| Compound | Symmetry | System | lab value | Method | Remark | Result |
|---|---|---|---|---|---|---|
| CuZnGa2 intermetallic | Cmcm | under biaxial strain of -3% in the (010) plane, other dimensions fixed | - | HSE12+SOC | - | density of states within about 0.2 eV of the Fermi energy 0.219 states/eV per atom; strain energy per atom 17.34 meV/atom; average in-plane stress (σ_xx + σ_yy)/2 (tensile > 0) -6.016 GPa |
| ScY2AlGaN5 | Cm | - | - | r²SCAN+D3(BJ)-ATM+SOC | - | mean atomic volume 13.9 Å³ per atom |
| IrNiCu2 intermetallic | C2/m | - | - | PET-OMat-S (machine-learned potential) | - | bulk modulus K 195 GPa |
| Fe5Si (iron silicide) | C2/m | ferromagnetic | - | OFR2 | - | magnetic moment 1.71 μB/atom |
| magnesium pyrovanadate | P-1 | (001) biaxial strain, ε = -1.5% | - | PBEsol | - | computed electronic band gap 2.76 eV |
| defect chalcopyrite cadmium aluminum selenide | - | under biaxial strain of +1.6% in the (001) plane, other dimensions fixed | unstrained CdAl2Se4 (I-4): band gap 3.08 eV (13 K, optical energy gap) | HSE06@PBE | - | computed E_g^dir 2.831 eV |
| beta-InSe | P63/mmc | started as P63/mmc | band gap 1.27 eV (300 K, optical absorption) | PBEsol+D3(BJ) | - | computed electronic band gap 0.38 eV |
| Hf4Mo3 | R-3m | - | - | AM05 | - | computed electronic band gap 0.00 eV |
| L12 FePd3 | Pm-3m | NSP calculation | - | LDA | - | density of states within about 0.4 eV of the Fermi energy 2.244 states/eV per atom |
| Ga4N2PAs | Cm | +2.25% shear strain between [010] and [100] | - | PBEsol | - | density of states within about 0.2 eV of the Fermi energy 0.113 states/eV per atom; strain energy per atom 1.202 meV/atom; shear stress 1.075 GPa |
| Rb2SnH5F | I4mm | - | - | r2SCAN | - | lattice parameter along the a axis 5.886 Å; c-axis lattice parameter 9.093 Å; mass density 3.307 g/cm³; average nearest-neighbor distance ⟨d_NN⟩ 2.121 Å |
| Ca4Cu8PbGeAs6 | I-42m | - | - | PET-OMAD-S (machine-learned potential) | - | VRH shear modulus G 29.29 GPa; Young's modulus E in the Hill approximation 78.24 GPa; elastic constant C11 120.5 GPa; elastic constant C12 51.92 GPa; elastic constant C13 58.58 GPa; elastic constant C33 137.2 GPa |
| TiRh4Zn2Ge (titanium rhodium zinc germanide) | I4mm | - | - | SevenNet-l3i5 (machine-learned potential) | - | VRH shear modulus G 32.67 GPa; Young's modulus E in the Hill approximation 92.74 GPa; ω_max(Γ) of the simulation cell 244.3 cm-1; energy difference ΔE with respect to the P4/mmm arrangement having 100% dissimilar-atom pairs -3.077 meV/atom; Poisson's ratio (Voigt–Reuss–Hill average) 0.419; speed of sound (longitudinal, polycrystalline) 4.904 km/s |
| Sr4PSbICl | P1 | - | - | SevenNet-l3i5+D3(BJ) (machine-learned potential) | - | VRH shear modulus G 13.95 GPa; Young's modulus E in the Hill approximation 35.84 GPa; ω_max(Γ) of the simulation cell 229.5 cm-1; total energy with respect to the P2/m-ordered phase 1.860 meV/atom; Poisson's ratio (Voigt–Reuss–Hill average) 0.285; speed of sound (longitudinal, polycrystalline) 3.380 km/s |
| PbMg2Se2Te | Immm | +1.5% uniaxial strain along [001] | - | HSE06 | - | computed E_g^dir 1.731 eV; hole effective mass (harmonic mean over directions) 0.145 m_e; strain energy per atom 1.532 meV/atom; uniaxial tensile stress (negative in compression) 1.274 GPa |
| Fe14AlSn | Cmmm | -2% biaxial strain in the (010) plane | - | r2SCAN | doubtful | strain energy per atom 10.11 meV/atom; average in-plane stress (σ_xx + σ_yy)/2 (tensile > 0) -7.143 GPa |